Computed values

Within DFT (PBEsol), orthorhombic AuTaZr2 [Ama2, orthorhombic] is found to have a theoretical energy gap of 0.00 eV.
Within MACE-MPA-0 (machine-learned potential), the (110) surface of thortveitite-type Mg2As2O7 [C2/m] (15.5 Å film) (remark: doubtful: the cells may differ in a second way, such as a distortion that only some of them made, so their differences needn't come from the stated change) is found to have a γ_surf of 0.47 J/m².
Within PBE+D3(BJ), the point defect Sb_Se in 1T-PtSe2 ((0001)-oriented, in-plane biaxial strain of -2%, 1 of 18 sites doped) is found to have an a-axis lattice constant of 3.696 angstrom, a cell parameter along the c axis of 5.011 angstrom, an average of the 3 shortest interatomic distances from the doping site of 2.637 angstrom and a change in cell volume per atom of 0.777 %.
Within DFT (r2SCAN), Cd substituting for Sc (site 1 of 2) in Sc2InAlN4 [I-4m2] (1 in 8) (remark: doubtful) is found to have a total magnetic moment per cell of 0.478 μ_B and a largest atomic spin magnetic moment of 0.074 μ_B.
The point defect Au_Ni in rhombohedral Bi2NiPdY2 [R3m, rhombohedral] (on 1 of 4 sublattice sites) was studied in DFT (PBEsol), where its substitution energy equals 0.08 eV.
monoclinic Al3In2As5 [C2, monoclinic] was studied in DFT (PBEsol), where its theoretical widest gap in the density of states around EF equals 0.741 eV and its theoretical energy of the lowest unoccupied state relative to the highest occupied state equals 0.741 eV.
Within DFT (PBE), Al3P2As [Cm] is found to have a harmonic average of the effective mass of holes over crystal directions of 0.378 m_e.
As measured, GaSb (F-43m) has a density of 5.6137 g/cm³ (single crystal, 298 K). wurtzite GaSb was studied in DFT (PBE), where its a-axis lattice constant equals 4.378 angstrom, its cell parameter along the c axis equals 7.214 angstrom, its ρ equals 5.311 g cm⁻³, its average nearest-neighbor distance equals 2.686 angstrom and its shortest interatomic distance equals 2.686 angstrom.
Within rigid-ion Morse (force field), a (100)-oriented surface of monoclinic Sc2O3 [C2/m, monoclinic] (film thickness 11.3 Å) is found to have a γ_surf of 1.70 J/m².
Within DFT-LDA, the point defect V_As× (site 6 of 6) in monoclinic AlIn7As6Sb2 [Pm, monoclinic] (32-atom cell, chemical potentials of the pure elements) (remark: doubtful: it includes the strain energy of another functional's geometry) is found to have an E_form of 2.48 eV.
The point defect Nb_W in cubic W2Zr [Fd-3m, cubic] (on 1 of 16 sublattice sites) was studied in DFT (r2SCAN), where its substitution energy equals 0.30 eV.
Within DFT-LDA, a (11-20)-oriented surface of rhombohedral Ga2CaSb2 [R-3m, rhombohedral] (film thickness 4.4 Å) is found to have an electron affinity χ of 3.64 eV.
A (010)-oriented surface of monoclinic Ni2GeSi [P21/m, monoclinic] (film thickness 6.8 Å) was studied in DFT (PBEsol) (remark: doubtful: it includes the strain energy of another functional's geometry), where its γ_surf equals 1.85 J/m².
The (110) surface of orthorhombic CrVO4 [Cmcm] (9.2 Å film) was studied in DFT (PBE), where its largest atomic spin magnetic moment equals 2.356 μ_B.
Within MACE-MPA-0+D3(BJ) (machine-learned potential), monoclinic NbTaYLaO8 [C2, monoclinic] is found to have a cell volume per atom of 13.2 Å3/atom.
A slab cut parallel to the (100) plane of NbTiO4 (approximately 13 Å in thickness, {110}-oriented in the parent tetragonal frame, selenium in place of the outermost oxygen) was studied in DFT (r2SCAN), where its net magnetization equals 0.09 μB/atom.
Within PET-OMat-S (machine-learned potential), monoclinic Cu4AgCo2 [C2/m, monoclinic] is found to have a bulk elastic modulus of 140 GPa.
Experiment gives the (110) surface of GaP (F-43m) an ionisation energy of 6.01 eV ((110) face). Within DFT-LDA, a (110)-oriented surface of zinc-blende GaP (film thickness 11.5 Å) is found to have an IP of 5.41 eV.
Within DFT (PBE), a (100)-oriented surface of tetragonal In3P2As [I-4m2, tetragonal] (film thickness 6.4 Å) is found to have an average nearest-neighbor distance of 2.583 angstrom, a film thickness (nucleus to nucleus) of 4.880 angstrom and a shortest interatomic distance of 2.549 angstrom.
The (010) surface of BaAg2SnSe4 [I222] (3.7 Å film) was studied in AM05, where its IP equals 5.48 eV.
Within DFT (PBEsol), a two-dimensional structure of Bi3YO4Cl4 (remark: doubtful) is found to have an electron affinity χ of 4.08 eV.
rhombohedral Sb was studied in r2SCAN+D3(BJ) (remark: doubtful), where its density of states N(E) averaged over approximately EF ± 0.2 eV equals 0.086 states/eV per atom.
Within HSE06@PBE, a two-dimensional structure of monoclinic ZnMg2Cl6 [C2/m, monoclinic] (1-layer slab) is found to have an IP of 8.98 eV.
As measured, Ba (Im-3m) has a volume of 62.50 Å³/atom (5 K, diffraction). Within PET-OMat-S (machine-learned potential), cubic Ba [Im-3m, cubic] is found to have a cell volume per atom of 63.9 Å3/atom.